Simulation summary

SnInLi in P6₃/mmc; PET-OMAD-S (machine-learned potential); lowest optical phonon frequency at Γ (imaginary shown as negative) 45.82 1/cm
Co₃Nb₃GeSi₂ in P6̄; DFT-PBE (remark: doubtful: it includes the strain energy of another functional's geometry); E_f -0.50 eV/atom
ZnCdMg₂O₄ in P3m1, under 6 GPa pressure; PBE+U; V/N 12.7 Å³ per atom
ordered Mg₀.₅Zn₀.₅Se in P3m1, 12% unlike-species pairs, P3m1 ordering; PET-MAD-S 1.6+D3(BJ) (machine-learned potential); E_f -1.15 eV/atom
AgNiAl₂ in R3m; MACE-MPA-0 (machine-learned potential); K_0 103 GPa
WTa₃C₄ in R3̄m, under 10 GPa pressure; DFT-PBEsol; V/N 10.5 Å³ per atom
TiNa₄P₂O₉ in Cmme, -1% [001] uniaxial strain; PW91; calculated smallest direct gap 2.922 eV
GaBiO₃ in C2/m, +1.6% [001] uniaxial strain; HSE06@PBE; calculated smallest direct gap 2.914 eV
PbSi₅Ge₄C₂ in Cm; DFT-PBEsol; electronic density of states near the Fermi level (within about 0.4 eV) 0.130 states/eV per atom
ordered Ta₀.₅Nb₀.₅P in Imm2; SevenNet-0 (machine-learned potential); G_VRH 70.83 GPa; Young's modulus E in the Hill approximation 189.3 GPa; Hill-averaged Poisson ratio 0.337; polycrystalline longitudinal elastic wave velocity v_l 5.758 km/s; aggregate shear-wave velocity V_S 2.858 km/s; Θ_D (elastic) 378.4 K
murashkoite (iron monophosphide), -3% isotropic strain within the (010) plane; DFT-PBE; maximum first-shell bond length around phosphorus 2.580 Å; (010) out-of-plane strain 3.190 %
InGaN2 in R-3m; WC; effective mass of electrons 0.29 m₀
tetragonal RuNb, -0.5% [110] uniaxial strain; WC; calculated VBM–CBM gap 0.00 eV
rock-salt cesium bromide; DFT (LDA); calculated VBM–CBM gap 4.37 eV [experimental value: CsBr (Pm-3m): band gap = 7.3 eV]
AlGaCu₂O₄ in C2/m; SevenNet-0+D3(BJ) (machine-learned potential); V/N 10.5 Å³ per atom
MnZnBr4 in P2/m; DFT (LDA); maximum local spin moment 4.255 μB